r2SCAN+D3(BJ) run on tetradymite-type Hf2PTe2 finished: calculated density = 8.675 g/cm^3, mean distance to the closest neighbouring atom = 2.715 angstrom, unit-cell edge length a = 3.800 angstrom, unit cell dimension c = 29.54 angstrom, avg. NN distance at the Te site (3 neighbors) = 2.868 angstrom [measured: a = 3.795, c = 29.14 Å (powder X-ray diffraction)]
r2SCAN+rVV10 run on CdHgZn2S4 in R3m finished: m_e* = 0.14 mₑ
DFT (r2SCAN) run on BaHfSiO5 in C2/c finished: calculated density = 6.189 g/cm^3, mean distance to the closest neighbouring atom = 1.842 angstrom, unit-cell edge length a = 7.037 angstrom, b = 9.383 angstrom, unit cell dimension c = 7.548 angstrom, interaxial angle β in the conventional cell = 114.1 °
DFT (r2SCAN) run on Zn4SeS2Te in Cm finished: reciprocal of the direction-averaged inverse hole effective mass = 0.338 mₑ, ω_max(Γ) of the simulation cell = 299.0 cm⁻¹, formation energy referenced to the Cm phases of Zn4S3Te and Zn4Se3Te = 8.279 meV/atom
hybrid DFT (HSE06) run on Mn2Sn in P4/nmm finished: net magnetic moment μ = 2.76 μB per atom [measured: Mn2Sn (P63/mmc): saturation moment per atom = 0.9 μB]
DFT-PBEsol run on TiPd in P21/m finished: calculated density = 8.484 g/cm^3, mean distance to the closest neighbouring atom = 2.673 angstrom, unit-cell edge length a = 2.760 angstrom, b = 4.518 angstrom, unit cell dimension c = 4.851 angstrom, interaxial angle β in the conventional cell = 93.05 °
PET-OMat-S (machine-learned potential) run on Pb2CrSbO6 in C2/m finished: shear modulus (VRH average) = 75.49 GPa, Hill-averaged Young's modulus = 193.6 GPa, Hill-averaged Poisson ratio = 0.282, v_L (polycrystal) = 5.344 km s⁻¹, transverse elastic wave velocity in the polycrystal = 2.945 km s⁻¹, θ_D from the mean sound velocity = 415.0 K
DFT-PBEsol run on Mn2NiMoO6 in R3 finished: enthalpy of formation = -1.51 eV atom⁻¹
DFT-PBEsol run on Cs2ThSnS4 in P2/m finished: bulk elastic modulus = 40 GPa
WC run on Ti3N2 in R-3c finished: density of states N(E) averaged over approximately E_F ± 0.2 eV = 0.428 states/eV per atom
r2SCAN+D4 run on SrO2 in Cmcm, -1% uniaxial strain along [100] (remark: without LO-TO splitting) finished: highest optical phonon frequency at Γ = 886 cm⁻¹ [measured: unstrained SrO2 (I4/mmm): highest zone-centre phonon = 865 cm⁻¹ (powder, Raman)]
MACE-MPA-0 (machine-learned potential) run on Mg2Y in P6/mmm finished: minimum optical phonon frequency ω_min at the Γ point (imaginary modes negative) = 86.55 cm⁻¹